At the r2SCAN level, ordered In$_{0.8}$Al$_{0.2}$P (R3m) shows an electron effective mass of 0.11 m₀. According to PBE, YScGaN$_3$ (P3m1) has an electron effective mass of 0.37 m₀. At the PBE level, InGa$_2$AlO$_6$ (R3) shows an electron effective mass of 0.23 m₀. According to PBE, La$_2$AlLuO$_6$ (P3m1) has an electron effective mass of 0.57 m₀. At the PBE level, cubic perovskite strontium titanate (ε = +2% along [001], all other strain components zero) shows an electron effective mass of 0.60 m₀. When SrTiO3 (Pm-3m) is measured, the electron mass is 1.5 mₑ (a cyclotron mass, at a low temperature, by quantum oscillations, on electron-doped single crystals). At the PBE level, ordered Sn$_{0.75}$Si$_{0.25}$O$_2$ (R$\bar{3}$) shows an electron effective mass of 0.18 m₀. According to r²SCAN+rVV10, GeZnO$_2$ (R$\bar{3}$m) has an electron effective mass of 0.39 m₀. At the PBEsol level, In$_3$BP$_4$ (P$\bar{4}$3m) shows an electron effective mass of 0.27 m₀. According to PBEsol, YScInN3 (Imm2) has an electron effective mass of 0.38 m₀. According to PBEsol, CdZn$_2$Ga$_2$O$_6$ (R3m) has an electron effective mass of 0.13 m₀. At the PBEsol level, zircon-type ScPO4 (I41/amd) (-1% biaxial strain in the (001) plane) (remark: doubtful) shows an electron effective mass of 2.08 m₀. At the PBEsol level, YScAlN3 (Imm2) (remark: doubtful) shows an electron effective mass of 0.28 m₀.